Simulation summary

## Al₃GaN₄ [P4̄3m]
PBE results
mean atomic volume: 11 A^3/atom

## skippenite (Bi2Se2Te) [R-3m]
PBE+D3(BJ) results
mean atomic volume: 30 A^3/atom
experiment: volume 29.43 Å³/atom (diffraction)

## AlPO4 [P21]
SevenNet-l3i5 (machine-learned potential) results
mean atomic volume: 16 A^3/atom
experiment: AlPO4 (P3121): volume 12.86 Å³/atom (diffraction)

## AuIn₄ [Ccce]
PET-OMat-S (machine-learned potential) results
mean atomic volume: 26 A^3/atom

## Ti₃Ni [Pm3̄m]
PET-OMat-S (machine-learned potential) results
mean atomic volume: 15 A^3/atom

## TaTe₄ [P4/mcc]
PBEsol results
mean atomic volume: 29 A^3/atom
experiment: TaTe4 (P4cc): volume 28.89 Å³/atom (diffraction)

## In₂Ga₂Sb₃P [Fmm2]
PET-MAD-S 1.6 (machine-learned potential) results
mean atomic volume: 29 A^3/atom

## TaTiHf₄Nb₂Si₈ [Cmmm]
PBE results
mean atomic volume: 17 A^3/atom

## Mn2Fe3 [C2/m]
MEAM (force field) results
mean atomic volume: 12 A^3/atom

## Al₄As₃P [Pm3̄m]
GFN1-xTB (tight binding) results
mean atomic volume: 17 A^3/atom

## fcc Ir [Fm-3m]
PET-MAD-S 1.6 (machine-learned potential) results
mean atomic volume: 14 A^3/atom
experiment: volume 14.15 Å³/atom (diffraction)

## W2MoSi3Ge3 [C2]
PET-MAD-S 1.6 (machine-learned potential) results
mean atomic volume: 14 A^3/atom

## GaAlTe₂ [P3m1]
PBE+D3 results
mean atomic volume: 31 A^3/atom

## BiSbSeTe₂ [P2/m]
PET-OMat-S+D3(BJ) (machine-learned potential) results
mean atomic volume: 31 A^3/atom

## TaNb [Cmmm]
SevenNet-0 (machine-learned potential) results
mean atomic volume: 18 A^3/atom

## InGa₃As₄ [P4̄m2]
GFN1-xTB (tight binding) results
mean atomic volume: 24 A^3/atom